Computed values

formula  space group  case  theory  remark  result  experimental value
SSiY2  R-3m  -  DFT-PBEsol  without LO-TO splitting  ω_max(Γ) 333 cm-1  -
NaAlH4  Cmcm  on the lattice of NaGaH4  optB88-vdW  -  calculated energy band gap 4.91 eV  -
Ag2CoSn  P63/mmc  -  DFT-HSE06  doubtful  formation enthalpy 0.18 eV atom⁻¹  -
S4Se6Ti2V3  P3m1  -  PBEsol+SOC  -  electronic density of states near the Fermi level (within about 0.4 eV) 0.594 states/eV per atom; largest local magnetic moment (spin contribution) 1.046 μ_B; highest atom-resolved orbital moment m_L in absolute value 0.010 μ_B  -
Ba2Cl2Te  P-3m1  -  DFT (LDA)  -  compression modulus 42 GPa  -
IrTi  Pm-3m  -  AM05  doubtful  mean Fermi velocity ⟨v_F⟩ 2.990 10⁵ m/s  -
WPtCu  P-6m2  -  optB88-vdW  -  volume 14.4 A^3/atom  -
HfO8Sn3  C2/m  -  DFT-r2SCAN  without LO-TO splitting  ω_max(Γ) 775 cm-1  -
Cd2PbS2Se  Cmc21  -  DFT (LDA)  doubtful: it includes the strain energy of another functional's geometry  formation enthalpy -0.51 eV atom⁻¹  -
dimolybdenum nitride  Pmmn  -  PET-OMat-S (machine-learned potential)  -  formation enthalpy -0.30 eV atom⁻¹  Mo2N (phase not stated): formation enthalpy -19.5 kcal/mol (298.15 K, combustion calorimetry)
BaGaBO3F2  P63/m  -  DFT-r2SCAN  -  wavenumber of the lowest-lying optical phonon at the Brillouin zone centre (negative if imaginary) 75.85 cm-1; κ_l,avg (300 K) 2.350 W/(m·K); lattice thermal conductivity κ_⊥ (normal to c) at 300 K 2.361 W/(m·K); lattice thermal conductivity in the c direction at 300 K 2.328 W/(m·K); orientation-averaged phonon thermal conductivity at 300 K for isotopically pure material 2.370 W/(m·K)  -
Lu4N2S2Se  C2/m  -  DFT-r2SCAN  -  volume 20.3 A^3/atom  -
chalcopyrite copper gallium telluride  -  +1.5% uniaxial strain along [110]  PBEsol+D3(BJ)  -  calculated energy band gap 0.48 eV  unstrained CuGaTe2 (chalcopyrite, I-42d): band gap 1.23 eV
Sn5Ge2Si3  Imm2  -2.4% biaxial strain in the (100) plane, other dimensions held  SCAN  -  electronic density of states near the Fermi level (within about 0.2 eV) 0.095 states/eV per atom  -
ordered Hg0.5Zn0.5Se  P3m1  -  DFT-HSE06  -  volume 26.3 A^3/atom  -
InLaSnY  F-43m  -  DFT-HSE06  -  wavenumber of the lowest-lying optical phonon at the Brillouin zone centre (negative if imaginary) 91.36 cm-1  -
wurtzite cadmium oxide  -  +4.5% biaxial strain in the (10-10) plane  DFT (LDA)  without LO-TO splitting  ω_max(Γ) 456 cm-1  unstrained CdO (rocksalt, Fm-3m): highest zone-centre phonon 262 cm⁻¹ (infrared measurements)
GaInN4Sc2  R3m  +1.6% uniaxial strain along [0001]  SCAN+rVV10  -  volume 11.3 A^3/atom  -
chalcopyrite MgSiAs2  I-42d  -3% biaxial strain in the (110) plane, other dimensions held  DFT (LDA)  -  strain energy E_s 19.95 meV/atom; average of the two in-plane principal stresses (tension taken as positive) -4.819 GPa  -
ordered Mg0.5Hg0.5S  P-4m2  -  DFT-PBEsol  -  volume 23.9 A^3/atom  -
AgSSeY  P3m1  2 + 2 superlattice  DFT-r2SCAN  -  mean clamped-ion dielectric constant 6.618; directionally averaged long-wavelength refractive index 2.572; optical birefringence (extraordinary minus ordinary) -0.020  -
Ga3AlN2Sb2  Cm  -  r2SCAN+D3(BJ)+SOC  doubtful: it includes the strain energy of another functional's geometry  formation enthalpy -0.31 eV atom⁻¹  -
Be3Hg2SSe4  R3m  -  r2SCAN+SOC  -  volume 20.9 A^3/atom  -
Al2GeMn2  P-3m1  -  DFT-r2SCAN  -  wavenumber of the lowest-lying optical phonon at the Brillouin zone centre (negative if imaginary) 73.90 cm-1  -